Ca4HfTiO8 in Pnnm, (1 0 1) facet; r²SCAN; E_surf: 0.89 J/m²
Sr4Bi2O in I4mm, Lu on the Sr site (Lu_{Sr}); a hydrogen-like model (on r2SCAN+rVV10's band mass) (remark: a hydrogen-like estimate); EC − ED: 0.01 eV; depth of the defect's deepest level from the nearer band edge: 0.01 eV
Ti2Si in P-62m; r²SCAN; magnetic moment per atom: 0.00 μB/atom
Cd4BeTe5 in I-4; r²SCAN; ρ: 5.66 g/cm3; formation energy ΔEcp relative to the most competing phases: 14 meV per atom; cohesive energy: 2.48 eV atom⁻¹
Ca2SnO4 in Pbam; PBEsol; average volume per atom: 12.9 Å³/atom; vs lab value: volume 13.02 Å³/atom (diffraction)
BaZn2O3 in Immm; a search for surface states (r2SCAN) (remark: may differ on a face or cut of like energy); calculated intrusion of empty surface bands into the bulk gap: 0.09 eV; calculated in-gap extent of occupied surface states above the bulk VBM: 0.00 eV; calculated part of the energy gap Eg taken up by surface states: 0.09 eV
Ti3PtC2 in P6_3/mmc; r²SCAN; incompressibility: 222 GPa
ScZr2Si2 in P4/mbm, (211) surface; r2SCAN+rVV10; E_surf: 2.01 J/m²
Zn2AlO2N in Cmc2_1; r²SCAN; average volume per atom: 11.3 Å³/atom
HfTeSe in P2_1/m; r2SCAN+rVV10; average volume per atom: 28.6 Å³/atom
Bi2Te2O7 in C2/m; r²SCAN; incompressibility: 34 GPa
ScMgAl in P6_3/mmc, (11-20) facet; r²SCAN; work function: 4.03 eV
Ba3Nb2O8 in R-3; r²SCAN; ρ: 5.31 g/cm3; formation energy ΔEcp relative to the most competing phases: 24 meV per atom; cohesive energy: 6.37 eV atom⁻¹
Nb4N5 in I4/m, dilute Rh solute; r²SCAN; heat of solution of rhodium on the niobium sublattice: 1.96 eV; heat of solution of rhodium on the niobium sublattice at the solubility limit: 1.96 eV; relaxation volume of Rh on the Nb site: 0.2 Å³; binding energy E_bind of the Rh–vacancy pair (Rh on the Nb sublattice): 0.44 eV
Bi8HgCd7Se20 in P3m1, spin-paired calculation; r2SCAN+rVV10; ρ: 7.47 g/cm3; cohesive energy: 2.87 eV atom⁻¹
Sr2Pt2Sn in Fdd2; r²SCAN; average volume per atom: 25.4 Å³/atom
La11BiGa20O48 in F222, (0 0 1) facet; r²SCAN; E_surf: 1.32 J/m²
ordered ZnTe0.5Se0.5 in P3m1; r2SCAN+rVV10; E_form: -0.65 eV atom⁻¹
Ti3TaIn2 in P4/mmm; r2SCAN+rVV10 (remark: the magnetic order is undecided); magnetic moment per atom: 0.00 μB/atom
MoCo in R-3m, (01-12) facet; r²SCAN; E_surf: 2.97 J/m²
RbEr2Cu3Se5 in Cmcm, (0 1 0) facet; r²SCAN; E_surf: 0.38 J/m²
Ba7Sb3O2 in I4/mmm, (1 1 0) facet; r²SCAN; work function: 2.06 eV
Pt2Se3 in R-3m, (0001) facet; r²SCAN; DFT-r2SCAN adsorption energy of atomic oxygen: 2.52 eV; adsorption energy of CO calculated with the r²SCAN functional: -0.03 eV; r2SCAN adsorption energy of O relative to that of CO: 2.547 eV
BaAg3Cd2 in P6/mmm; r²SCAN; ρ: 7.87 g/cm3; formation energy ΔEcp relative to the most competing phases: 5 meV per atom; cohesive energy: 2.35 eV atom⁻¹; Fermi-level density of states: 0.39 per eV per atom
KBaGdMo3O12 in C2; r²SCAN; rigidity modulus: 29 GPa; E: 76 GPa
NaInSn2 in P2_12_12_1; r²SCAN; average volume per atom: 30.0 Å³/atom
Rb3BiBr6 in Pnma; the study of doping limits (r2SCAN+rVV10, against HSE06's band edges); depth of the n-type pinning level below the bottom of the conduction band: 1.54 eV; EF − EV at the p-type doping limit: 0.09 eV
β-TaON in P21/c; r²SCAN; separation between the STH level and the top of the valence band: 0.72 eV; self-trapped hole (STH) binding energy: 0.07 eV
BaCu2GeS4 in P3121; r2SCAN, without spin-orbit coupling, over all directions; effective mass of electrons: 0.31 m_0
Pb3SiO5 in P2_1, (1 0 0) facet; r²SCAN; E_surf: 0.41 J/m²
RbAu3Se2 in P-3m1; r²SCAN; optical dielectric constant calculated with r2SCAN: 6.59
Cr5B3 in I4/mcm; r²SCAN; incompressibility: 311 GPa